Simulation summary

tetragonal CsLiSnN2 (space group P-4m2)
functional: PET-OMat-S (machine-learned potential)
ΔEf: -0.04 eV/atom

orthorhombic hafnium(IV) silicate (HfSiO4) (space group Cmmm), -2.4% biaxial strain in the (100) plane
functional: DFT (PBE)
static relative permittivity: 20.0
expt.: unstrained HfSiO4 (I41/amd): static permittivity 9.71 (powder, LCR meter at 1 MHz)

tetragonal plumbous oxide (PbO) (space group P4/nmm)
functional: rVV10
crystallographic density Dx: 8.916 g/cc
average nearest-neighbor distance: 2.364 Å
lattice constant a: 4.081 Å
c-axis lattice parameter: 4.992 Å
average nearest-neighbor distance at the 4-coordinate Pb site: 2.364 Å
expt.: density 9.14 g/cm³ (litharge, tetragonal, specific gravity), a = 3.967, c = 4.992 Å (2 K, diffraction)

CdTiO3 (space group Imma)
functional: DFT (PBEsol)
remark: doubtful
me*: 0.79 mₑ

hexagonal Cr3Fe3Ir2 (space group P-6m2)
functional: SevenNet-l3i5 (machine-learned potential)
elastic constant C44: 35.95 GPa

rhombohedral CsGeBr3 (space group R3m), +2% biaxial strain in the (0001) plane, other dimensions held
functional: GW (G0W0@PBE)
computed min. direct gap: 2.993 eV

HfSnS2Se2 (space group P3m1), -1.5% biaxial strain in the (0001) plane
functional: GLLB-SC
hole effective mass (harmonic mean over directions): 0.405 mₑ

orthorhombic CrGe2S3 (space group Immm), -2.4% uniaxial strain along [001]
functional: DFT (PBEsol)
volume per atom: 17.6 Å3/atom

rhombohedral lithium bismuthate (LiBiO3) (space group R-3c)
functional: DFT (LDA)
remark: doubtful
hole effective mass (harmonic mean over directions): 2.638 mₑ

β-cristobalite silicon(IV) oxide (space group I-42d), at 2.5 GPa
functional: Vashishta (force field)
volume per atom: 13.3 Å3/atom
expt.: SiO2 (P3221) at ambient pressure: volume 12.56 Å³/atom (diffraction)

triclinic MgGe2O5 (space group P-1)
functional: DFT (r2SCAN)
me*: 0.33 mₑ

orthorhombic ordered In0.4Ga0.6Sb (space group Imm2)
functional: DFT (r2SCAN)
lattice constant a: 4.457 Å
lattice parameter b: 22.33 Å
c-axis lattice parameter: 6.289 Å
crystallographic density Dx: 5.560 g/cc
average nearest-neighbor distance: 2.689 Å
d_min(Ga–first shell): 2.656 Å

trigonal HfSnSSe3 (space group P3m1)
functional: PBE+D3(BJ)
crystallographic density Dx: 6.427 g/cc
average nearest-neighbor distance: 2.650 Å
lattice constant a: 3.740 Å
c-axis lattice parameter: 12.07 Å
average nearest-neighbor distance at the 6-coordinate Hf site: 2.620 Å

Al2InGaO6 (space group P-6m2)
functional: PBE+D3(BJ)
computed band gap Eg: 1.91 eV

Ga2NP (space group P3m1), -1.5% biaxial strain in the (0001) plane
functional: DFT (LDA)
volume per atom: 15.0 Å3/atom

Cd3Pb5O8 (space group Imm2)
functional: PBE+D3(BJ)
me*: 0.47 mₑ